First-principles data

Mg2AsI in R3m, V_As (q = 0), supercell of 28 atoms
functional: LAK
remark: doubtful
net spin magnetisation per cell: 1 Bohr magnetons

HfSSe in C2/m, sheet, 5 layers
functional: PBE+D3(BJ)
directional harmonic mean hole mass ⟨1/mh*⟩⁻¹: 0.176 m₀

Al4CuTi in Cmmm
functional: PBEsol
average DOS within approximately ±0.4 eV of the Fermi level: 0.467 states/eV per atom

Al3Cu2 (101) in I4/mmm, d_slab = 8.2 Å
functional: r2SCAN
average DOS within approximately ±0.2 eV of the Fermi level: 0.341 states/eV per atom

GeSc2SeTe3 (010) in Imm2, d_slab = 5.8 Å
functional: r2SCAN
electron affinity χ: 4.1 eV

ordered Ta0.5Nb0.5C (110) in P4/mmm, d_slab = 8.9 Å
functional: PBEsol
E_vac − EF: 3.6 eV

L21 Fe2MnSi, Cu_Mn, sublattice concentration 1/8
functional: PBEsol
remark: doubtful: the average over energy may be far from the value at the Fermi level itself, and can even change the other way
average DOS within approximately ±0.4 eV of the Fermi level: 0.849 states/eV per atom

rock-salt titanium(III) nitride (001) in Fm-3m, d_slab = 14.9 Å
functional: rev-vdW-DF2
average DOS within approximately ±0.2 eV of the Fermi level: 0.478 states/eV per atom

2H-niobium(IV) selenide, 2D slab, N = 3 layers
functional: LDA
E_vac − EF: 5.9 eV
measured: NbSe2 (P63/mmc): work function 5.9 eV

AuAg2Rb3C6N6 in P-1
functional: PET-OMat-S (machine-learned potential)
cell volume per atom: 28 A^3/atom

zinc-blende boron monophosphide
functional: GFN1-xTB (tight binding)
cell volume per atom: 12 A^3/atom
measured: volume 11.68 Å³/atom (diffraction)

Al2NiRu (110) in P4/mmm, d_slab = 4.2 Å
functional: vdW-DF-cx
average DOS within approximately ±0.2 eV of the Fermi level: 0.734 states/eV per atom